Simulation summary

Formula; Space group; System; Method; Remark; Atomic volume [A^3/atom]; experimental value
La-Ru-Sn compound La3Ru2Sn3; C2/m, no. 12; -; HSE06; -; 25.9; -
Ti2IrPtNi2Zn2; P-4m2; -; PET-OMat-S (machine-learned potential); -; 13.9; -
ordered TaW0.5Mo2.5; I4/mmm, no. 139; -; r²SCAN+SOC; -; 16.2; -
face-centered tetragonal indium metal; -; -; PET-OMAD-S (machine-learned potential); doubtful: it relaxed to a cell whose proportions differ from the given one's by over 8%; 25.6; volume = 26.14 Å³/atom (diffraction)
ordered Ba0.5Ca0.5PdSi; P4mm, no. 99; -; PBEsol; -; 22.6; -
SrPdTl; P-62m; -; AM05; -; 24.9; -
TlAlW2O8 (thallium aluminum tungsten oxide); P-3m1, no. 164; -; PBEsol; -; 16.5; -
Pd-Ag compound Pd3Ag2; P4/mmm, no. 123; (001) plane strained biaxially by +1%; r²SCAN; -; 15.9; -
SbP3N4; Cm, no. 8; -; r²SCAN; -; 15.4; -
Y-Cu-Sn compound YCu2Sn2; P4/nmm, no. 129; -; r²SCAN; -; 20.2; -
Ni4AgPdSn8; C2/m; -2% biaxial strain in the (001) plane; HSE06; -; 18.9; -
C14H4S12; P2_1, no. 4; -0.8% strain applied along the [100] axis; HSE06+D3; -; 16.7; unstrained C14H4S12 (P21): volume = 16.21 Å³/atom (210 K, diffraction)
Ba2NiP2; I4/mmm; -; PET-OMat-S (machine-learned potential); -; 31.7; -
LiAgC2 (lithium silver carbide); P-6m2, no. 187; -; r²SCAN; -; 16.3; -
Ag3TeSe4; C2/m, no. 12; C2/m configuration, 42% heteroatomic pairs; PBEsol; -; 21.4; -
InAlNAs; R3m, no. 160; -; r²SCAN; -; 18.6; -
RbIF6; R-3m, no. 166; -; r²SCAN; -; 17.4; -
chalcopyrite CuAlS2; I-42d; -; r²SCAN; -; 18.5; volume = 18.57 Å³/atom (diffraction)
NaCl-type cadmium(II) sulfide; -; (110) plane strained biaxially by -3%; HSE06; -; 19.7; unstrained CdS (F-43m): volume = 24.81 Å³/atom (diffraction)
ordered Hf0.5Ti0.5O2; P-42_1m, no. 113; (001) plane strained biaxially by +0.5%; r²SCAN; -; 11.5; -
Ti-Co-Pt compound TiCo4Pt; F-43m, no. 216; -; EAM (force field); -; 12.6; -
Mo-W compound Mo4W5; C2/m, no. 12; (001) plane strained biaxially by -2%; EAM (force field); -; 15.5; -
ZrV2Te4; Cm; -; MACE-MPA-0 (machine-learned potential); -; 25.4; -
Pt3Ni4; R3; -; r²SCAN+rVV10; -; 12.7; -
Hf3S2Se2Te2; P3m1, no. 156; -; r²SCAN+D3(BJ); -; 25.9; -
BaAu4Bi4; I4/m; -; PBEsol; -; 27.2; -
Mo-Au compound MoAu4; I4/mmm, no. 139; -; PBEsol; -; 16.5; -
CrHgTe4 (chromium mercury telluride); P2/m, no. 10; -; PBEsol; -; 27.4; -
Ca-Pd-Au-Al compound Ca2PdAu3Al2; P3m1, no. 156; -; HSE06; -; 20.8; -
C6H18N8O6S2; P-1, no. 2; (001) plane strained biaxially by -2.4%; HSE06+D3; -; 8.8; unstrained C6H18N8O6S2 (P-1): volume = 9.19 Å³/atom (100 K, diffraction)
A15 Fe; Pm-3n; -; r²SCAN; -; 12.0; Fe (Im-3m): volume = 11.64 Å³/atom (10 K, diffraction)
B5AlN4P2; R3, no. 146; (0001) plane strained biaxially by -1%; PET-MAD-S 1.6 (machine-learned potential); -; 8.8; -